Computed values

When MoP [P-6m2] is calculated with optB88-vdW, the formation energy is -0.63 eV/atom.

When HfO$_{2}$ [Pbcn] (under an applied pressure of 6 GPa) is calculated with B3LYP, the calculated energy gap is 6.88 eV. Experimentally, HfO2 (phase not stated) at ambient pressure has a band gap of 5.8 eV (approximate value).

When TiSi2O6 [C2] (+0.75% biaxial strain in the (001) plane) is calculated with DFT (LDA), the calculated minimum vertical band gap is 4.472 eV.

When SnGeS$_{4}$ [P$\bar{3}$m1] is calculated with r²SCAN+rVV10, the volume is 21.4 Å³/atom.

We ran DFT (LDA) on VAlCd$_{4}$O$_{8}$ [P2/m] (remark: doubtful) and found that its hole eff. mass (directional harmonic avg.) is 0.697 m_e.

We ran DFT-PBEsol on CaSrSbI [Pmmm] and found that its volume is 34.4 Å³/atom.

We ran DFT-HSE06 on ThRb$_{2}$F$_{6}$ [P$\bar{6}$2m] and found that its calculated minimum vertical band gap is 8.853 eV.

We ran DFT-PBE on Ge$_{3}$Sn [R3m] (uniaxially strained by +1.5% along [11$\bar{2}$0]) and found that its electronic DOS in a window of about ±0.2 eV centered on the Fermi energy is 0.079 states/eV per atom, its strain-induced change in total energy is 1.455 meV per atom and its uniaxial stress σ (positive in tension) is 1.212 GPa.

We ran DFT-PBE on B11 AgTi [P4/nmm] and found that its electronic DOS in a window of about ±0.2 eV centered on the Fermi energy is 0.610 states/eV per atom.

We ran MACE-MPA-0+D3(BJ) (machine-learned potential) on Zn$_{3}$H$_{4}$O$_{5}$ [P$\bar{3}$m1] and found that its formation energy is -1.33 eV/atom.

We ran DFT-r2SCAN on Ti$_{2}$CaSrO$_{6}$ [Cmmm] and found that its density is 4.573 g cm⁻³, its mean nearest-neighbour (NN) spacing is 2.066 Å, its lattice constant a is 7.660 Å, its unit-cell parameter b is 7.747 Å, its c-axis lattice parameter is 3.909 Å and its average of the 6 shortest interatomic distances from the Ti site is 1.951 Å.

We ran SevenNet-0 (machine-learned potential) on PbKAs [P4$_{2}$/mmc] and found that its volume is 35.3 Å³/atom.

When WCa$_{2}$TeO$_{8}$ [I$\bar{4}$] is calculated with HSE06@PBE, the calculated energy gap is 4.79 eV.

We ran DFT-PBE on VAlCu$_{4}$O$_{8}$ [P2/m] and found that its formation energy is -1.25 eV/atom.

We ran r²SCAN+D3(BJ) on FeOCl-type ZrNBr ((001) biaxial strain, ε$_{∥}$ = +1.6%, ε$_{⊥}$ = 0) (remark: doubtful) and found that its effective mass of electrons is 0.47 m_e.

We ran rev-vdW-DF2 on In$_{2}$Pt$_{3}$ [P6$_{3}$/mmc] (uniaxially strained by -2.25% along [0001]) and found that its electronic DOS in a window of about ±0.4 eV centered on the Fermi energy is 0.199 states/eV per atom.

We ran DFT-HSE06 on a sheet of As$_{2}$Te$_{3}$ (uniaxial Δa/a$_{0}$ = +0.75%, with a the shortest lattice vector) and found that its E$_{vac}$ − E$_{CBM}$ is 4.03 eV.

We ran DFT (LDA) on AlBiLa$_{2}$O$_{6}$ [P4/mmm] (remark: doubtful: it includes the strain energy of another functional's geometry) and found that its formation energy is -2.53 eV/atom.

When rock salt NaBr [Fm$\bar{3}$m] is calculated with r²SCAN+D3(BJ), the volume is 25.6 Å³/atom. In the lab, it shows a volume of 26.65 Å³/atom (305 K, diffraction).

When NbOI$_{2}$ [C2] (uniaxially strained by -2% along [001]) is calculated with PBE+D3(BJ), the lattice constant a is 15.28 Å, the unit-cell parameter b is 3.894 Å, the c-axis lattice parameter is 7.361 Å, the density is 5.696 g cm⁻³, the mean nearest-neighbour (NN) spacing is 2.337 Å and the shortest Nb–X distance (X in the first shell) is 1.852 Å. Measurements on NbOI2 (C2) find a = 15.18, b = 3.92, c = 7.52 Å (on the paper's own axes).

When Al$_{2}$In$_{2}$N$_{3}$As [Cm] is calculated with PET-OMAD-S (machine-learned potential), the volume is 15.3 Å³/atom.

When bcc Fe [Im$\bar{3}$m] ((001) in-plane biaxial strain of -1.5%) is calculated with DFT-PBE, the density is 8.309 g cm⁻³, the mean nearest-neighbour (NN) spacing is 2.439 Å, the shortest Fe–X distance (X in the first shell) is 2.439 Å, the longest Fe bond length in the first coordination shell is 2.439 Å and the out-of-plane strain ε$_{⊥}$ for the (001) orientation is 1.646 %. When unstrained Fe (α, bcc, Im-3m) is measured, the density is 7.87 g/cm³ (298 K).

We ran DFT-PBEsol on W$_{2}$TiHfN$_{4}$O$_{4}$ [Cm] and found that its hole eff. mass (directional harmonic avg.) is 1.779 m_e.

We ran r²SCAN+rVV10 on Co$_{6}$ZrGe$_{6}$ [P6/mmm] ((0001) in-plane biaxial strain of +1%) and found that its electronic DOS in a window of about ±0.4 eV centered on the Fermi energy is 0.585 states/eV per atom, its strain-induced change in total energy is 2.705 meV per atom and its half-trace of the in-plane stress tensor (compression negative) is 3.357 GPa.